Formula; Space group; Method; Calculated minimum direct band gap [eV]; expt.
2H-CuO2Sc; P63/mmc; DD-r2SCANH; 4.156; CuO2Sc (3-layer polytype, R-3m): optical gap 3.88 eV (powder, UV-vis absorption spectra)